DFT results

The (010) surface of Ni₂GeSi [Pmc2₁] (5.7-Å-thick slab) was studied in r2SCAN+rVV10, where its work function equals 4.51 eV.
The (010) surface of Ga2Al3As2Sb3 [Cm] (8.5 Å film) was studied in PW91 (remark: doubtful: it includes the strain energy of another functional's geometry), where its surface energy equals 0.57 J/m².
Within PBE+D3(BJ), the neutral Br vacancy in VBrCl [Cm] (36 atoms/cell) is found to have a net spin moment of the cell of 1 μB and a largest spin moment on one atom of 2.416 μB.
As measured, Li (Fm-3m) has a volume of 21.35 Å³/atom (diffraction). fcc Li was studied in DFT (PBEsol), where its volume equals 20.4 Å³ per atom.